Calculated properties

compound & space group & case & method & remark & result & experiment \\
\hline
Cs2Li3GaO4 & Ibam & neutral Li vacancy (site 1 of 2), 40-atom cell & HSE06 & - & calculated widest gap near the Fermi level 5.045 eV; calculated gap between filled and empty levels 0.052 eV; net spin moment of the cell 1 μB; largest spin moment on one atom 0.142 μB & - \\
Zn2HgCd2Te5 & Cm, No. 8 & neutral Cd vacancy (site 2 of 2), supercell of 30 atoms & HSE06 & doubtful: the run may have ended in a false, metastable or unconverged electronic or spin state & calculated widest gap near the Fermi level 0.961 eV & - \\
SnGeSi10 & Pmm2, No. 25 & Pb-on-Sn substitution, sublattice concentration 1/4 & r2SCAN & - & calculated widest gap near the Fermi level 0.362 eV; calculated gap between filled and empty levels 0.362 eV & - \\
Si3Ge2Sn & Pm, No. 6 & Pb-on-Si substitution (site 5 of 6), sublattice concentration 1/12 & HSE06 & - & calculated widest gap near the Fermi level 0.548 eV; calculated gap between filled and empty levels 0.548 eV & - \\
Ge5Si2 & Cm, No. 8 & B-on-Si substitution (site 3 of 4), sublattice concentration 1/12 & r2SCAN+SOC & - & calculated widest gap near the Fermi level 0.495 eV; calculated gap between filled and empty levels 0.000 eV & - \\
LaScFe2O6 & R3 & neutral Sc-on-Fe antisite (site 1 of 2), 40-atom cell & r2SCAN0 & doubtful & calculated widest gap near the Fermi level 4.220 eV; calculated gap between filled and empty levels 4.220 eV; net spin moment of the cell 25 μB; largest spin moment on one atom 4.285 μB & - \\
Sb2STe2 & P-1 & neutral Te vacancy (site 1 of 3), 30-atom cell & r2SCAN & - & calculated widest gap near the Fermi level 0.307 eV; calculated gap between filled and empty levels 0.307 eV & - \\
ZrSnBr6 & C2/m, No. 12 & In-on-Sn substitution, sublattice concentration 1/4 & HSE06+D3(BJ) & - & calculated widest gap near the Fermi level 0.960 eV; calculated gap between filled and empty levels 0.623 eV; net spin moment of the cell 1 μB; largest spin moment on one atom 0.329 μB & - \\
La2Sn2O7 & Fd-3m & Y substituting for La, 1 in 8 & HSE06 & - & calculated widest gap near the Fermi level 4.492 eV; calculated gap between filled and empty levels 4.492 eV & undoped La2Sn2O7 (pyrochlore, Fd-3m): band gap 4.5 eV \\
InNbO4 & P2/c & Mo substituting for In, 1 in 4 & HSE06 & doubtful & calculated widest gap near the Fermi level 2.193 eV & - \\
Al3P2As & Pm & neutral P-on-Al antisite (site 3 of 6), 48-atom cell & DD-RSH-CAM & - & calculated widest gap near the Fermi level 0.875 eV; calculated gap between filled and empty levels 0.866 eV & - \\
Hg4CdAs2I4 & P21, No. 4 & - & r2SCANh & - & calculated widest gap near the Fermi level 1.535 eV; calculated gap between filled and empty levels 1.535 eV & - \\
AlGa7TeSe7 & P3m1, No. 156 & neutral Se vacancy (site 6 of 7), supercell of 48 atoms & rVV10 & - & calculated widest gap near the Fermi level 0.294 eV; calculated gap between filled and empty levels 0.294 eV & - \\
orthorhombic SiAs2 & Pbam & Ga substituting for Si (site 1 of 2), 1 in 16 & HSE06+D3(BJ) & - & calculated widest gap near the Fermi level 0.870 eV; calculated gap between filled and empty levels 0.000 eV & - \\
MgNaAsO4 & I-4, No. 82 & Mo-on-As substitution, sublattice concentration 1/5 & LDA & - & calculated widest gap near the Fermi level 3.813 eV; calculated gap between filled and empty levels 0.000 eV & - \\
In3Ga4AlAs8 & Amm2 & - & HSE06 & - & calculated widest gap near the Fermi level 0.987 eV; calculated gap between filled and empty levels 0.987 eV & - \\
HgCd5S4Te2 & P1, No. 1 & neutral interstitial Cd, supercell of 24 atoms & HSE06 & - & calculated widest gap near the Fermi level 1.093 eV; calculated gap between filled and empty levels 1.093 eV & - \\
MnCs3I5 & I4/mcm, No. 140 & neutral interstitial Cs, supercell of 36 atoms & r2SCAN+rVV10 & - & calculated widest gap near the Fermi level 2.966 eV; calculated gap between filled and empty levels 0.000 eV & - \\
Cu2HgSiS4 & Pmn21 & - & HSE06 & - & calculated widest gap near the Fermi level 1.690 eV; calculated gap between filled and empty levels 1.690 eV & - \\
SrBaCl4 & R-3m, No. 166 & - & LC-ωPBE & - & calculated widest gap near the Fermi level 11.91 eV; calculated gap between filled and empty levels 11.91 eV & - \\
Zn3CaF8 & Cm, No. 8 & neutral Zn vacancy (site 1 of 3), supercell of 36 atoms & PBEsol & doubtful: the moment doesn't fit the electron count, so bands are partly filled on this k-mesh & calculated widest gap near the Fermi level 4.393 eV; calculated gap between filled and empty levels 0.000 eV & - \\
mercury sulfide & P42/mnm, No. 136 & neutral S-on-Hg antisite defect, supercell of 32 atoms & HSE06 & doubtful & calculated widest gap near the Fermi level 0.366 eV & undoped HgS (P3121): band gap 2.1 eV (red form) \\
ZrHf3O8 & I-42m, No. 121 & - & vdW-DF-cx & - & calculated widest gap near the Fermi level 4.403 eV; calculated gap between filled and empty levels 4.403 eV & - \\
indium antimonide & - & Sc-on-In substitution, sublattice concentration 1/16 & HSE06 & - & calculated widest gap near the Fermi level 0.707 eV; calculated gap between filled and empty levels 0.707 eV & undoped InSb (sphalerite, F-43m): band gap 0.17 eV (300 K, direct) \\
GaSi3C3N & Pm, No. 6 & Zn-on-Ga substitution, sublattice concentration 1/4 & r2SCAN & - & calculated widest gap near the Fermi level 2.965 eV; calculated gap between filled and empty levels 0.000 eV & - \\
Sn3SiO8 & Immm, No. 71 & - & HSE06 & - & calculated widest gap near the Fermi level 3.388 eV; calculated gap between filled and empty levels 3.388 eV & - \\
ScSr2O3F & P4/nmm, No. 129 & neutral Sr vacancy (5-fold site), supercell of 28 atoms & HSE06 & doubtful: the run may have ended in a false, metastable or unconverged electronic or spin state & calculated widest gap near the Fermi level 4.198 eV; calculated gap between filled and empty levels 0.000 eV; largest spin moment on one atom 0.340 μB & undoped ScSr2O3F (K2MgF4-type layered perovskite, I4/mmm): band gap 5.38 eV (powder, diffuse reflectance spectroscopy) \\
WYN3 & P21/m, No. 11 & Sr-on-Y substitution, sublattice concentration 1/8 & r2SCAN+D3(BJ)-ATM & doubtful: the cells may differ in a second way, such as a distortion that only some of them made, so their differences needn't come from the stated change & calculated widest gap near the Fermi level 1.929 eV & - \\
BeAg2SiS4 & I-4 & Sn substituting for Si, 1 in 5 & HISS & - & calculated widest gap near the Fermi level 3.607 eV; calculated gap between filled and empty levels 3.607 eV & - \\
černýite (copper cadmium tin sulfide) & - & Pb-on-Cu substitution, sublattice concentration 1/8 & HSE06 & - & calculated widest gap near the Fermi level 0.901 eV; calculated gap between filled and empty levels 0.000 eV & undoped Cu2CdSnS4 (I-42m): band gap 1.41 eV \\
CoScCs2Br6 & P-3m1, No. 164 & neutral Cs vacancy, supercell of 30 atoms & AM05 & - & calculated widest gap near the Fermi level 0.860 eV; calculated gap between filled and empty levels 0.000 eV & - \\
Bi2S3O12 & C2/c, No. 15 & Ag-on-Bi substitution, sublattice concentration 1/4 & sX-LDA & - & calculated widest gap near the Fermi level 4.556 eV; calculated gap between filled and empty levels 0.509 eV & - \\